First-principles data

HSE06+D3(BJ) run on BiSAt (P21/m), +3% uniaxial strain along [100] (remark: without LO-TO splitting) finished: highest Γ-point phonon frequency = 259 1/cm
DD-r²SCANH run on GdCuO₂ (No. 194), -3% biaxial strain parallel to (0001) finished: net spin moment = 1.75 μ_B/atom
PBEsol run on KNbO3 (Amm2), +0.8% biaxial strain in the (010) plane finished: atomic volume = 13.0 Å3/atom; vs measured: unstrained KNbO3 (Amm2): volume = 12.94 Å³/atom (diffraction)
PBEsol run on Al₂Ga₂S₅Se (No. 5) finished: formation energy from the elements = -0.80 eV/atom
PBEsol run on In₅Al₃Sb₈ (No. 8) finished: B0 = 46 GPa
CHGNet 0.3.0 (machine-learned potential) run on Ag finished: atomic volume = 18.0 Å3/atom; vs measured: volume = 17.06 Å³/atom (diffraction)
MACE-MPA-0 (machine-learned potential) run on HfAlSe (No. 129) finished: lowest zone-center optical phonon frequency (negative if imaginary) = 72.35 1/cm
HISS run on BaCuSn₂Ge (No. 107) finished: B0 = 57 GPa
mBEEF run on CuAgGe₂N₂O₂ (No. 6) finished: me* = 0.45 m₀
HSE06 run on NaHf₂N₃ (No. 164), -0.5% biaxial strain parallel to (0001) finished: unit-cell parameter a = 3.223 Å, lattice parameter c = 8.348 Å, crystallographic density Dx = 9.329 g/cm3, mean nearest-neighbour (NN) spacing = 2.219 Å, shortest Na nearest-neighbour distance = 2.573 Å, longest Na–neighbour distance in the first coordination sphere = 2.573 Å
optPBE-vdW run on Mg₃ZnS₄ (No. 166) finished: atomic volume = 17.7 Å3/atom
r²SCAN+D3(BJ) run on Ca₃SnF₂ (No. 63), +1.6% biaxial strain parallel to (001) (remark: without LO-TO splitting) finished: highest Γ-point phonon frequency = 415 1/cm
PBEsol run on TiNbMoN3 (Cm) finished: average distance from the Mo site to its 6 nearest neighbors = 2.158 Å
revTPSS run on YNi₄Cu (No. 216) finished: mean density of states in a window of roughly ±0.2 eV centred on EF = 1.077 states/eV per atom
GW (G0W0@r²SCAN) run on Cu2CdSiS4 (Pmn21), -1.5% uniaxial strain along [010] (remark: doubtful: the differences between the cells may be largely numerical noise or rounding) finished: computed minimum direct energy gap = 1.878 eV; vs measured: unstrained Cu2CdSiS4 (orthorhombic, Pmn21): band gap = 2.45 eV
HSE06 run on Ag₂CdPbTe₄ (No. 121) finished: mean density of states in a window of roughly ±0.2 eV centred on EF = 0.039 states/eV per atom